Simulation summary

crystal, symmetry, theory, result, measured
AuMo2S4Br, Pmc21, r2SCAN+rVV10, computed direct band gap 1.13 eV, -
rocksalt SSr, -, HSE06, computed direct band gap 3.98 eV; volumetric mass density 3.62 g/cm³; formation energy ΔEcp relative to the most competing phases -360 meV/atom, "smallest direct gap 4.83 eV (NaCl structure, 2 K, at X), density 3.7 g/cm³ (NaCl type)"
Hf2KLaO6, "R32, #155", HSE06, computed direct band gap 5.48 eV, -
MnSi2O5, C2/c, HSE06, computed direct band gap 5.40 eV; volumetric mass density 4.06 g/cm³; formation energy ΔEcp relative to the most competing phases 95 meV/atom, -
Be2N2Sr, "I4/mcm, #140", PBE, computed direct band gap 2.00 eV, -
Rb2NbF6, P-3m1, r2SCAN, computed direct band gap 0.92 eV, -
NaAgBa2O4, P4/mmm, HSE06, computed direct band gap 2.38 eV, -
Cl2Cs2F4Pd, "I4/mmm, #139", HSE06, computed direct band gap 2.95 eV, -
BiI2O2Pb, "P4/mmm, #123", HSE06, computed direct band gap 1.28 eV, -
inverse spinel CuFe2O4, "Imma, #74", HSE06, computed direct band gap 2.65 eV; volumetric mass density 5.38 g/cm³; formation energy ΔEcp relative to the most competing phases 10 meV/atom, CuFe2O4 (spinel): density 5.42 g/cm³ (293 K)
Ac4N2S3, C2/m, HSE06, computed direct band gap 2.32 eV, -
HP2Rb3Zn, "Cm, #8", r2SCAN, computed direct band gap 1.57 eV, -
Au3Rb3Sb2, "R-3m, #166", HSE06, computed direct band gap 1.70 eV, -
O2Pd, "Pnnm, #58", r2SCAN, computed direct band gap 0.85 eV, -
CuNaO2, "C2/m, #12", HSE06, computed direct band gap 2.91 eV, -
Cs2CuSb, "Cmcm, #63", HSE06, computed direct band gap 1.83 eV, -
CuHfNaSe3, "Pnma, #62", HSE06, computed direct band gap 1.11 eV; computed band gap with SOC 1.08 eV, "CuHfNaSe3 (P21/m): band gap 1.3 eV (powder, diffuse reflectance)"
CuGdK2Mo2O10, "P-1, #2", r2SCAN, computed direct band gap 1.63 eV, -
Bi2F6IRb, "Cmmm, #65", HSE06, computed direct band gap 4.61 eV, -
AuCl2Li, "P42/mcm, #132", HSE06, computed direct band gap 3.81 eV, -
Cl5Cs2In, "Pnma, #62", r2SCAN+rVV10, computed direct band gap 3.49 eV, -
cubic RbNiF3, Pm-3m, r2SCAN, computed direct band gap 3.21 eV, -
CaCu2S2, "P-3m1, #164", HSEsol, computed direct band gap 2.42 eV; volumetric mass density 4.57 g/cm³; formation energy ΔEcp relative to the most competing phases -30 meV/atom, -
Cl6NiRbW, "Pmma, #51", r2SCAN+U+rVV10, computed direct band gap 2.90 eV, -
Br2Cl4ReV, "C2, #5", r2SCAN+U+rVV10, computed direct band gap 1.24 eV, -
Al2F7Tl, "Pmma, #51", HSE06, computed direct band gap 5.31 eV, -
Cs3F7Mg2, "I4/mmm, #139", HSE06, computed direct band gap 8.73 eV, -
BiCd2I7, "R-3, #148", HSE06, computed direct band gap 3.04 eV, -
HgMn4Te4, "I4/mmm, #139", HSE06, computed direct band gap 2.18 eV, -
Lu(OH)Cl2, C2/m, HSE06, computed direct band gap 6.84 eV, -
CsLuSe5Zn3, "R3m, #160", HSE06, computed direct band gap 2.51 eV, -
F2I2Ti, "R3, #146", HSE06, computed direct band gap 2.04 eV, -